Computed values

* hexagonal LaGa2 (space group P6/mmm, no. 191): PW91 formation energy -0.69 eV per atom [measured: formation enthalpy -207 kJ/mol (298.15 K, liquid gallium solution calorimetry)]